We ran PBE+D3 on AlAsGaSb (space group P3m1) (remark: doubtful: it includes the strain energy of another functional's geometry) and found that its heat of formation is -0.26 eV atom⁻¹.
When CuGaNiPt (space group F-43m) is calculated with MACE-MPA-0 (machine-learned potential), the heat of formation is -0.36 eV atom⁻¹.
We ran PET-OMAD-S (machine-learned potential) on La2Pd2SnZn (space group Pc) and found that its heat of formation is -0.79 eV atom⁻¹.
We ran PBE+D3(BJ) on AlB5N6 (space group R32) and found that its heat of formation is -1.05 eV atom⁻¹.
When CoSi2 (Fm-3m) is measured, the formation enthalpy is -24.6 kcal/mol (298 K). When fluorite-type CoSi2 (space group Fm-3m) is calculated with DFT-LDA, the heat of formation is -0.61 eV atom⁻¹.
When GePdPt3Si3 (space group Pm) is calculated with LAK (remark: doubtful: it includes the strain energy of another functional's geometry), the heat of formation is -0.46 eV atom⁻¹.
When S2TaTe2W (space group P3m1) is calculated with PBE+D3(BJ), the heat of formation is -0.58 eV atom⁻¹.
When Sr6SnPbO2 (space group Fm-3m) is calculated with GGA-PBE, the heat of formation is -1.49 eV atom⁻¹.
We ran PBE+U on GdNdFe12P7 (space group P-6) and found that its heat of formation is -0.69 eV atom⁻¹.
We ran PW91 on BiFeO3 (space group R3c) (remark: not the ground state; doubtful: it includes the strain energy of another functional's geometry) and found that its heat of formation is -1.14 eV atom⁻¹.
When Ge5Si3 (space group P3m1) is calculated with GGA-PBE, the heat of formation is 0.03 eV atom⁻¹.
We ran DFT-LDA on MoReSe4 (space group P-6m2) and found that its heat of formation is -0.43 eV atom⁻¹.
Experiment gives LiCuO (I4/mmm) a formation enthalpy of -1.351 eV/atom (powder, 298 K, HCl solution calorimetry at room temperature). We ran DFT-LDA on LiCuO (space group Cmcm) and found that its heat of formation is -1.23 eV atom⁻¹.
We ran GGA-PBE on B3Ga2N6Sb (space group P3m1) and found that its heat of formation is -0.09 eV atom⁻¹.
When B3P2Sb (space group Cc) is calculated with GGA-PBE, the heat of formation is -0.09 eV atom⁻¹.
When Co11Ru (space group Pmm2) is calculated with MACE-MPA-0 (machine-learned potential), the heat of formation is 0.05 eV atom⁻¹.
When sodium lanthanum sulfide (space group R-3m) is calculated with GGA-PBEsol, the heat of formation is -1.86 eV atom⁻¹.
We ran GGA-PBE on CaMoO6Sr2 (space group Fm-3m) and found that its heat of formation is -2.63 eV atom⁻¹.
Experiment gives NaSn2 (C2/m) a formation enthalpy of -62.75 kJ/mol (298 K, acid solution calorimetry). We ran PBE+D3(BJ) on NaSn2 (space group Fmmm) and found that its heat of formation is -0.16 eV atom⁻¹.
We ran MACE-MPA-0 (machine-learned potential) on CuSnO2 (space group P4/nmm) and found that its heat of formation is -1.01 eV atom⁻¹.
We ran GGA-PBE on C6HfSi3Zr2 (space group P31m) and found that its heat of formation is -0.05 eV atom⁻¹.
When O3PbSn2 (space group P21/m) is calculated with MS2 (remark: doubtful: it includes the strain energy of another functional's geometry), the heat of formation is -1.23 eV atom⁻¹.
Experiment gives GeNi3 (Pm-3m) a formation enthalpy of -117 kJ/mol, or -0.303 eV/atom. When L12 GeNi3 is calculated with GGA-PBE, the heat of formation is -0.30 eV atom⁻¹.
When CsH6TiTl (space group P3m1) is calculated with GGA-PBE, the heat of formation is 0.08 eV atom⁻¹.